Simulation summary

r2SCAN predicts that intermetallic TiTaFePt (space group F-43m) has an elastic stiffness constant C12 of 175.3 GPa, an elastic stiffness constant C44 of 64.52 GPa, a largest atomic spin magnetic moment of 2.210 μB, a Poisson's ratio (Voigt–Reuss–Hill average) of 0.383, a v_L (polycrystal) of 4.528 km s⁻¹ and a transverse acoustic velocity v_T in polycrystalline form of 1.975 km s⁻¹.

r2SCAN predicts that awaruite (FeNi3) has an elastic stiffness constant C12 of 166.9 GPa, an elastic stiffness constant C44 of 148.3 GPa, a largest atomic spin magnetic moment of 3.212 μB, a Poisson's ratio (Voigt–Reuss–Hill average) of 0.282, a v_L (polycrystal) of 6.332 km s⁻¹ and a transverse acoustic velocity v_T in polycrystalline form of 3.489 km s⁻¹. Experiment gives it a C12 of 148 GPa (298 K), a C44 of 123 GPa (rectangular parallelepiped resonance) and an ordered moment of 3 μB (for Fe, ordered alloy, approximate value, neutron scattering).

LDA predicts that intermetallic MnFe2Al (space group P4/mmm) has an elastic stiffness constant C12 of 216.4 GPa, an elastic stiffness constant C13 of 186.7 GPa, an elastic stiffness constant C33 of 206.6 GPa, an elastic stiffness constant C44 of 153.8 GPa, a largest atomic spin magnetic moment of 1.957 μB and a magnetocrystalline anisotropy K per atom (K > 0 for an easy axis) of -0.022 meV atom⁻¹.

r2SCAN predicts that intermetallic TiMn2Ga (space group Fm-3m) (remark: doubtful) has an elastic stiffness constant C12 of 68.19 GPa, an elastic stiffness constant C44 of 91.83 GPa, a largest atomic spin magnetic moment of 3.248 μB, a Poisson's ratio (Voigt–Reuss–Hill average) of 0.229, a v_L (polycrystal) of 5.003 km s⁻¹ and a transverse acoustic velocity v_T in polycrystalline form of 2.968 km s⁻¹.

PBEsol predicts that Ru2FeAl (space group Fm-3m) (remark: not the ground state) has an elastic stiffness constant C12 of 180.1 GPa, an elastic stiffness constant C44 of 158.5 GPa, a largest atomic spin magnetic moment of 2.603 μB, a magnetocrystalline anisotropy K per atom (K > 0 for an easy axis) of 0.000 meV atom⁻¹, a MAE per unit volume (positive for easy-axis anisotropy) of 0.000 MJ/m³ and an orbital moment of the most magnetic element of 0.076 μB.

PBEsol gives FeIr3 (space group Pm-3m) (on the lattice of UIr3) an elastic stiffness constant C12 of 75.55 GPa, an elastic stiffness constant C44 of 109.9 GPa, a largest atomic spin magnetic moment of 3.157 μB, a Poisson's ratio (Voigt–Reuss–Hill average) of 0.200, a v_L (polycrystal) of 3.871 km s⁻¹ and a transverse acoustic velocity v_T in polycrystalline form of 2.371 km s⁻¹.

PBEsol predicts that the samarium cesium selenide SmCsSe2 (space group R-3m) has an elastic stiffness constant C12 of 20.42 GPa, an elastic stiffness constant C13 of 22.86 GPa, an elastic stiffness constant C33 of 62.07 GPa, an elastic stiffness constant C44 of 20.09 GPa, a largest atomic spin magnetic moment of 5.318 μB and a Poisson's ratio (Voigt–Reuss–Hill average) of 0.295.

LDA gives B2 MnRh an elastic stiffness constant C12 of 184.1 GPa, an elastic stiffness constant C44 of 132.7 GPa, a largest atomic spin magnetic moment of 3.185 μB, a Poisson's ratio (Voigt–Reuss–Hill average) of 0.308, a v_L (polycrystal) of 5.972 km s⁻¹ and a transverse acoustic velocity v_T in polycrystalline form of 3.146 km s⁻¹. In the lab, MnRh (tetragonal CuAu (L1_0) type, P4/mmm) shows an ordered moment of 2.3 μB (for Mn, 77 K, neutron diffraction).

r2SCAN gives the titanium iron rhodium germanide TiFeRhGe (space group F-43m) an elastic stiffness constant C12 of 173.2 GPa, an elastic stiffness constant C44 of 94.84 GPa, a largest atomic spin magnetic moment of 1.442 μB and a Poisson's ratio (Voigt–Reuss–Hill average) of 0.359.

r2SCAN gives trimanganese silicide (Mn3Si) (space group Pm-3m) an elastic stiffness constant C12 of 24.16 GPa, an elastic stiffness constant C44 of 132.3 GPa, a largest atomic spin magnetic moment of 2.942 μB, a Poisson's ratio (Voigt–Reuss–Hill average) of -0.002, a v_L (polycrystal) of 5.469 km s⁻¹ and a transverse acoustic velocity v_T in polycrystalline form of 3.871 km s⁻¹. In the lab, Mn3Si (DO3, Fm-3m) shows an ordered moment of 1.72 μB (for Mn, B site).

PBEsol predicts that the barium lutetium manganese oxide BaLuMn2O6 (space group P4/mmm) has an elastic stiffness constant C12 of 127.3 GPa, an elastic stiffness constant C13 of 105.8 GPa, an elastic stiffness constant C33 of 320.2 GPa, an elastic stiffness constant C44 of 97.66 GPa, a Poisson's ratio (Voigt–Reuss–Hill average) of 0.265 and a v_L (polycrystal) of 6.323 km s⁻¹.

rVV10 gives 1T-vanadium diselenide (space group P-3m1) (at a pressure of 0.5 GPa) an elastic stiffness constant C12 of 16.45 GPa, an elastic stiffness constant C13 of 24.06 GPa, an elastic stiffness constant C33 of 50.62 GPa, an elastic stiffness constant C44 of 16.04 GPa, a largest atomic spin magnetic moment of 0.823 μB and a Poisson's ratio (Voigt–Reuss–Hill average) of 0.248.

PBEsol predicts that intermetallic Co2Pt (space group P-3m1) has an elastic stiffness constant C12 of 166.8 GPa, an elastic stiffness constant C13 of 141.7 GPa, an elastic stiffness constant C33 of 426.6 GPa, an elastic stiffness constant C44 of 94.60 GPa, a largest atomic spin magnetic moment of 1.764 μB and a Poisson's ratio (Voigt–Reuss–Hill average) of 0.292.

PBEsol predicts that TaFeNi2 (space group P4/mmm) has an elastic stiffness constant C12 of 202.4 GPa, an elastic stiffness constant C13 of 187.9 GPa, an elastic stiffness constant C33 of 369.4 GPa, an elastic stiffness constant C44 of 158.8 GPa, a largest atomic spin magnetic moment of 0.843 μB and a Poisson's ratio (Voigt–Reuss–Hill average) of 0.289.

PBEsol gives TiRuFeAl (space group F-43m) an elastic stiffness constant C12 of 146.1 GPa, an elastic stiffness constant C44 of 106.4 GPa, a largest atomic spin magnetic moment of 0.804 μB, a Poisson's ratio (Voigt–Reuss–Hill average) of 0.291, a v_L (polycrystal) of 6.781 km s⁻¹ and a transverse acoustic velocity v_T in polycrystalline form of 3.679 km s⁻¹.

r2SCAN gives intermetallic FePt3 (space group R-3m) an elastic stiffness constant C12 of 169.6 GPa, an elastic stiffness constant C13 of 174.6 GPa, an elastic stiffness constant C33 of 361.9 GPa, an elastic stiffness constant C44 of 54.31 GPa, a largest atomic spin magnetic moment of 3.291 μB and a Poisson's ratio (Voigt–Reuss–Hill average) of 0.354. Experimentally, FePt3 (Cu3Au type, Pm-3m) has an ordered moment of 3.3 μB (for Fe, 0 K, saturation moment).